According to r²SCAN, an ultrathin sheet of Hf3TiS8 (-3% biaxial strain in its plane) has an energy relative to the unstrained cell of 23.19 meV/atom and a mean in-plane stress, positive in tension of -3.530 N/m. According to SOGGA11, rock-salt yttrium monosulfide (No. 225) has a volume of 21 Å³ per atom. In experiments on it, the volume is 20.65 Å³/atom (diffraction). At the r²SCAN level, MgCd3ZnS3Se2 (No. 1) (P1 order with 45% unlike pairs) shows a theoretical band gap of 1.7 eV. At the r²SCAN level, La2Pd2Tl (No. 127) (at 4.5 GPa) shows a lattice constant a of 7.862 Å, a lattice constant c of 3.845 Å, a density of 9.714 g/cm³, a mean distance to the nearest neighbour of 2.905 Å, a shortest distance from Pd to its first shell of neighbours of 2.801 Å and a longest distance from Pd to its first shell of neighbours of 3.103 Å. At the HSE06+BSE level, CFN (No. 107) (at 2 GPa) shows a binding energy of the lowest direct exciton of 3.869 eV, an energy of the lowest bright exciton of 5.002 eV, an onset of strong absorption (10 per μm) of 4.831 eV, a reflectance at 589 nm of 4.921 % and a refractive index at 589 nm of 1.570. According to r²SCAN, HfVO4 (No. 129) has a net magnetic moment of 0.2 μB per atom. According to rVV10, TiBr2Cl (No. 40) has a net magnetic moment of 0.1 μB per atom. According to GGA-PBEsol, AgCu2GaTe4 (I-42m) has a density of states within about 0.2 eV of the Fermi level of 0.582 states/eV per atom. At the PET-OMat-S (machine-learned potential) level, La2Ni2SnSiC2 (No. 99) shows a lowest optical phonon at the zone centre (negative if imaginary) of 83.12 cm⁻¹. At the r²SCAN level, Ru2Hf2C3 (No. 12) shows a density of 11.37 g/cm³, a mean distance to the nearest neighbour of 2.109 Å, a lattice constant a of 10.62 Å, a lattice constant b of 3.231 Å, a lattice constant c of 5.340 Å and a β of the conventional cell of 108.3 °. At the LDA level, Hf2Fe2In (No. 127) shows a density of states within about 0.2 eV of the Fermi level of 0.925 states/eV per atom, a spin polarisation near the Fermi level of -22.16 % and a largest spin moment on one atom of 1.443 μB. According to r²SCAN, Ag2CoSnS4 (I-4) (-0.5% biaxial strain in the (001) plane) has a theoretical band gap of 1.0 eV. According to r²SCAN, Mo3WS12 (No. 8) (remark: doubtful: it includes the strain energy of another functional's geometry) has a formation energy of -0.3 eV per atom. At the PET-MAD-S 1.6+D3(BJ) (machine-learned potential) level, Ag2TiCl6 (No. 148) (on the lattice of Ag2ZrCl6) shows a shear modulus (Hill average) of 6.54 GPa, a Young's modulus (Hill average) of 16.68 GPa, an elastic constant C11 of 19.26 GPa, an elastic constant C12 of 8.63 GPa, an elastic constant C13 of 6.21 GPa and an elastic constant C33 of 31.97 GPa. At the GGA-PBEsol level, Cr3Mo3Si2 (No. 148) shows a density of states within about 0.4 eV of the Fermi level of 0.618 states/eV per atom. At the SevenNet-0 (machine-learned potential) level, CdZn3Se2Te2 (No. 160) (remark: without LO-TO splitting) shows a highest zone-center phonon frequency of 145 cm⁻¹.